2H-silver indium oxide (P6₃/mmc) by GLLB-SC => computed energy gap 1.39 eV; vs lab value: AgInO2 (3-layer polytype, R-3m): band gap = 2.05 eV (powder, diffuse reflectance)
rhombohedral AgNCO (R3m), with the lattice vectors of NaNCO by GLLB-SC => computed energy gap 3.78 eV
trigonal Hf₂N₂S (P3̄m1), pressurized to 12 GPa by GLLB-SC => computed energy gap 2.00 eV
wurtzite zinc(II) sulfide (P6₃mc), (112̄0) plane strained biaxially by -3% by rev-vdW-DF2 => computed energy gap 2.29 eV; vs lab value: unstrained ZnS (2H, P63mc): band gap = 3.91 eV (2 K, gap at Gamma)
delafossite LaCuO₂ by MS2 => computed energy gap 2.61 eV
rock-salt calcium monotelluride (Fm3̄m), (001) plane strained biaxially by -1% by GW (G0W0@PBE) => computed energy gap 2.67 eV; vs lab value: unstrained CaTe (Fm-3m): optical gap = 4.1 eV
cubic sodium hexafluorophosphate (Fm3̄m), biaxially strained by +4.5% in the (001) plane, cell otherwise fixed by PBEsol => computed energy gap 6.90 eV
cubic trilithium antimonide, pressurized to 1.5 GPa by PBE0@PBE => computed energy gap 1.85 eV; vs lab value: Li3Sb (β, Fm-3m) at ambient pressure: band gap = 1.25 eV
tetragonal ordered Hf₀.₅Ti₀.₅O₂ (I4₁/amd) by r2SCAN => computed energy gap 4.05 eV; vs lab value: Hf0.5Ti0.5O2 (orthorhombic, Pbcn): optical gap = 3.42 eV (film, as deposited, indirect allowed transition, XPS Hf:Ti 0.48:0.52, optical absorption)
BePd (Pm-3m), on the lattice of BeNi by PBEsol => computed energy gap 0.00 eV
Ga3P2Sb (I-4m2), on the lattice of Ga3P2As by PBE0@PBE => computed energy gap 1.98 eV; vs lab value: Ga3P2Sb (alloy, F-43m): band gap = 1.7 eV (film, spectroscopic ellipsometry)
rhombohedral NaNSe₃ (R3̄c) by HSE06 => computed energy gap 0.00 eV
monoclinic Y₂InCu₃O₆ (C2/m) by PBEsol => computed energy gap 1.88 eV
cubic lead difluoride (Fm3̄m) by PBE => computed energy gap 4.35 eV; vs lab value: band gap = 5.0 eV (cubic)
TaMo2 (I4/mmm), on the lattice of TaNi2 by PBEsol => computed energy gap 0.00 eV
cubic ordered K₂Te₀.₂₅Se₀.₇₅ (Pm3̄m) by PBE0@PBE => computed energy gap 3.64 eV
tetragonal titanium dihydride, pressurized to 2.5 GPa by r2SCAN => computed energy gap 0.00 eV; vs lab value: TiH2 (Fm-3m) at ambient pressure: band gap = 0 eV (metallic, no gap)
tetragonal Zn₂SO (P4̄m2) by HSE06@PBE => computed energy gap 1.78 eV; vs lab value: ZnO0.5S0.5 (alloy): band gap = 2.6 eV (film)
tetragonal Ca₂ZnN₂ (I4/mmm) by HSE06@PBE => computed energy gap 1.84 eV; vs lab value: band gap = 1.6 eV (crystalline Ca2ZnN2, powder)
PtS (P42/mmc), at 12 GPa by HSEsol => computed energy gap 1.44 eV; vs lab value: PtS (P42/mmc) at ambient pressure: optical gap = 0.8 eV (298 K)
K4ZnAs2 (R-3m) by HSE06@PBE => computed energy gap 1.34 eV
antifluorite rubidium sulphide (Fm3̄m) by PBE+D2 => computed energy gap 2.08 eV
cubic zinc(II) selenide, pressurized to 1 GPa by B3PW91 => computed energy gap 2.62 eV; vs lab value: ZnSe (F-43m) at ambient pressure: band gap = 2.7 eV (bulk)
Ca3NSb (Pm-3m) by PBE0@PBE => computed energy gap 1.98 eV
rhombohedral ordered Ga₀.₅Al₀.₅N (R3m) by rSCAN => computed energy gap 3.07 eV
zinc-blende gallium(III) arsenide, pressurized to 8 GPa by LDA => computed energy gap 1.13 eV; vs lab value: GaAs (F-43m) at ambient pressure: band gap = 1.42 eV (300 K)
MgGeN2 (R-3m) by HSE06@PBE => computed energy gap 3.66 eV; vs lab value: MgGeN2 (Pna21): band gap = 4.28 eV (film, optical transmittance)
B1 hafnium monocarbide, pressurized to 8 GPa by PBE => computed energy gap 0.00 eV
trigonal B₃As₂Bi (P3m1) by GW (G0W0@PBE) => computed energy gap 0.73 eV
Mg2Si (Fm-3m) by B3LYP => computed energy gap 1.21 eV; vs lab value: band gap = 0.8 eV (approximate value)
wurtzite zinc telluride by HSE06 => computed energy gap 2.29 eV; vs lab value: ZnTe (P63mc): band gap = 2.3 eV (nanostructure, micro-photoluminescence of single nanowires at room temperature)
L12 YIn₃, biaxially strained by +1.5% in the (001) plane, cell otherwise fixed by PBEsol => computed energy gap 0.00 eV; vs lab value: unstrained YIn3 (L1_2, Pm-3m): band gap = 0 eV (a metal, no gap)